Calculated properties

DFT-r2SCAN run on KCN (#59) finished: mean atomic volume = 23 Å³ per atom
DFT-PBE run on Cs₄HfTe₄ (#215) finished: formation enthalpy = -1.0 eV/atom
DFT-r2SCAN run on CsRbAgF₆ (#119) (remark: the magnetic order is undecided) finished: site magnetic moment (max.) = 0.37 μB, Js = 0.00 T, energy advantage of parallel spin alignment over the best alternative arrangement = -1 meV per magnetic atom
r²SCAN+U run on KPbVO4 (Cmcm), no spin finished: formation enthalpy = -2.1 eV/atom
DFT-r2SCAN run on RbCrF₃ (#152) finished: net magnetic moment μ = 0.8 μB/atom
r²SCAN+rVV10 run on Rb₂CdSi₄S₁₀ (#82) finished: formation enthalpy = -1.0 eV/atom
DFT-r2SCAN run on MnNiAs (Pnma) finished: net magnetic moment μ = 1.4 μB/atom
DFT-r2SCAN run on Ca₂InTaO₆ (#87) finished: mean atomic volume = 13 Å³ per atom
r²SCAN+rVV10 run on Sn2SbSe2I3 (Cmc21) finished: D_calc = 5.63 g/cm^3, E_hull (compound itself excluded from the hull) = 15 meV/atom, E_coh per atom = 2.87 eV/atom
DFT-r2SCAN run on hexagonal Sc3In (P63/mmc) finished: site magnetic moment (max.) = 0.46 μB, Js = 0.24 T, Fermi-level spin polarization magnitude = 80 %, energy advantage of parallel spin alignment over the best alternative arrangement = 18 meV per magnetic atom [lab value: ordered moment = 0.051 μB (for Sc, magnetisation), saturation moment per atom = 0.0338 μB]
DFT-r2SCAN run on Li10Ca3O5(BO3)2 (C2/m) finished: net magnetic moment μ = 0.0 μB/atom
DFT-r2SCAN run on Ni2Be3Al (P6/mmm) finished: elastic shear modulus = 101 GPa, modulus of elasticity = 250 GPa
DFT-r2SCAN run on Pb(BF₄)F (#113) finished: D_calc = 5.19 g/cm^3, E_coh per atom = 4.72 eV/atom
diffusion Monte Carlo on cohesion (with LDA's fixed nodes) run on NaBaI₃ (#63) finished: cohesive energy E_coh from diffusion quantum Monte Carlo = 3.33 eV/atom
DFT-PBE run on TaOsAs (#216) finished: net magnetic moment μ = 0.0 μB/atom
r²SCAN+U run on NaPdCrF₆ (#146) finished: site magnetic moment (max.) = 2.41 μB, Js = 0.00 T, energy advantage of parallel spin alignment over the best alternative arrangement = -8 meV per magnetic atom
DFT-r2SCAN run on MgNb₂Ni₃Sn₃ (#119) finished: mean atomic volume = 18 Å³ per atom
DFT-r2SCAN run on RbNa₂NiO₂ (#139) finished: O p character of the valence band edge = 30 %
DFT-PBE run on Cs₅GdO₃S (#1) finished: mean atomic volume = 35 Å³ per atom
DFT-PBE run on Dy₂PdPt₃In₂ (#160) (remark: 4f moments left out) finished: net magnetic moment μ = 0.0 μB/atom
r²SCAN+rVV10 run on V₂O(PO₄) (#2) finished: net magnetic moment μ = 0.0 μB/atom [lab value: VP0.5O2.5 (alloy, C2/c): saturation moment per atom = 0.0775 μB (2 K, magnetisation)]
HSEsol run on MgS₂ (#166) finished: calculated energy gap = 2.1 eV
DFT-r2SCAN run on MoAl5 (R-3c) finished: D_calc = 4.22 g/cm^3, E_hull (compound itself excluded from the hull) = 8 meV/atom, E_coh per atom = 4.19 eV/atom, DOS at EF = 0.23 per eV per atom [lab value: MoAl5 (phase not stated): density = 3.981 g/cm³ (X-ray)]
r²SCAN+rVV10 run on SrZnBi2 (I4/mmm) finished: formation enthalpy = -0.5 eV/atom
DFT-r2SCAN run on CrF₂ (#136) finished: net magnetic moment μ = 1.3 μB/atom
r²SCAN+D4 run on Ag₂S (#129) finished: mean atomic volume = 22 Å³ per atom [lab value: Ag2S (P21/c): volume = 18.93 Å³/atom (diffraction)]
r²SCAN+rVV10 run on InSCl (R3m) finished: formation enthalpy = -1.1 eV/atom
r²SCAN+rVV10 run on Rb2PtBr6 (P-3m1) finished: net magnetic moment μ = 0.0 μB/atom
r²SCAN+D4 run on SOCl₂ (#62) finished: net magnetic moment μ = 0.0 μB/atom
DFT-r2SCAN run on Cr(OH)2 (I4122) finished: calculated energy gap = 1.9 eV
DFT-HSE06 run on Rb2PbSnO3 (R3m) finished: calculated direct gap Eg^dir = 1.89 eV
r²SCAN+D4 with independent particles and HSE06's gap run on BiTeI (P3m1), gap: HSE06, wavelength: 589, thickness: 500 finished: independent-particle electronic dielectric constant = 10.86 [lab value: electronic permittivity = 19 (in the basal plane)]